Q: What does r2SCAN+rVV10 give for ReK₂Br₂Cl₄ (C2/m)?
A: The max. atomic-sphere spin moment ms is 1.82 μ_B.

Q: What does r2SCAN+U+rVV10 give for Cs₃Fe₂Cl₉ (cesium iron chloride) (P6₃/mmc)?
A: The max. atomic-sphere spin moment ms is 4.01 μ_B and the E(best non-AM order) − E(best AM order) is -9.2 meV per magnetic atom.
When it is measured, the ordered moment is 4.23 μB (for Fe, at 1.6 K, by neutron diffraction, on a powder).

Task: estimate the r2SCAN meta-GGA result for intermetallic V₂RhPd₂Pt (Pmc2₁).
Answer: max. atomic-sphere spin moment ms 1.64 μ_B and E(best non-AM order) − E(best AM order) -7.1 meV per magnetic atom

Q: What does r2SCAN meta-GGA give for intermetallic Ti₄Zn₃Sn (Pmma)?
A: The max. atomic-sphere spin moment ms is 0.78 μ_B and the E(best non-AM order) − E(best AM order) is -18 meV per magnetic atom.

Task: estimate the r2SCAN+U+rVV10 result for CoSO₄·4H₂O (P2₁/c).
Answer: max. atomic-sphere spin moment ms 2.64 μ_B and E(best non-AM order) − E(best AM order) -0.1 meV per magnetic atom

Q: What does r2SCAN meta-GGA give for intermetallic Gd₄Ni₆Al₂₃ (C2/m)?
A: The max. atomic-sphere spin moment ms is 7.14 μ_B.

Task: estimate the r2SCAN meta-GGA result for Bi₃IrO₇ (bismuth iridium oxide) (P1̄).
Answer: max. atomic-sphere spin moment ms 0.60 μ_B

Q: What does r2SCAN meta-GGA give for AgPtF₄ (silver platinum fluoride) (I4/mcm)?
A: The max. atomic-sphere spin moment ms is 0.47 μ_B and the E(best non-AM order) − E(best AM order) is -13 meV per magnetic atom.

Q: What does r2SCAN+U give for CaTi2O4-type Cr₂MgO₄?
A: The max. atomic-sphere spin moment ms is 2.38 μ_B and the E(best non-AM order) − E(best AM order) is -57 meV per magnetic atom.
Measurements on Cr2MgO4 (phase not stated) find an ordered moment of 2.63 μB (for Cr, 4.2 K).

Q: What does r2SCAN+rVV10 give for KGdHgS₃ (potassium gadolinium mercury sulfide) (Cmcm)?
A: The max. atomic-sphere spin moment ms is 6.96 μ_B and the E(best non-AM order) − E(best AM order) is -1.3 meV per magnetic atom.

Q: What does r2SCAN meta-GGA give for CsPt(SO4)2 (P-1)?
A: The max. atomic-sphere spin moment ms is 0.36 μ_B.

Q: What does r2SCAN meta-GGA give for intermetallic V₄Rh₃Pt (Pmma)?
A: The max. atomic-sphere spin moment ms is 1.13 μ_B and the E(best non-AM order) − E(best AM order) is -8.0 meV per magnetic atom.

Task: estimate the r2SCAN meta-GGA result for HfTi2Mn9 (C2/m).
Answer: max. atomic-sphere spin moment ms 3.17 μ_B

Task: estimate the r2SCAN meta-GGA result for SrCo₂GaN (strontium cobalt gallium nitride) (Cmcm).
Answer: max. atomic-sphere spin moment ms 1.37 μ_B and E(best non-AM order) − E(best AM order) -159 meV per magnetic atom

Q: What does r2SCAN+U give for Cu₂ZnIrO₆ (copper zinc iridium oxide) (P1)?
A: The max. atomic-sphere spin moment ms is 0.92 μ_B.

Task: estimate the r2SCAN meta-GGA result for Na₂CeNpS₄ (sodium cerium neptunium sulfide) (P2/m).
Answer: max. atomic-sphere spin moment ms 3.62 μ_B